At the HSE level, BaB2C8 in P21/c, No. 14 shows a calculated energy band gap of 0.77 eV. According to evGW0, Mg3Ga2Te4 in I41/amd, No. 141 has a calculated energy band gap of 1.02 eV. According to HSE, Ti2Ta2O9 in C2/m has a calculated energy band gap of 4.34 eV. According to HSE, CsRbZnSiTe4 in C2/c, No. 15 (spin-restricted) has a calculated energy band gap of 2.10 eV. At the HSE level, Ir4TeSe5 in P21212 shows a calculated energy band gap of 0.70 eV. In experiments on SbO2 (Pna21), the band gap is 3.26 eV (powder, UV-vis absorption at room temperature). According to r2SCAN+rVV10, antimony dioxide in Pbcn, No. 60 has a calculated energy band gap of 0.00 eV. According to HSE, Sc6Co5Cu3Sn6 in P3m1, No. 156 has a calculated energy band gap of 0.00 eV. According to HSE, LiBa2UO4N in Cmme, No. 67 has a calculated energy band gap of 2.80 eV.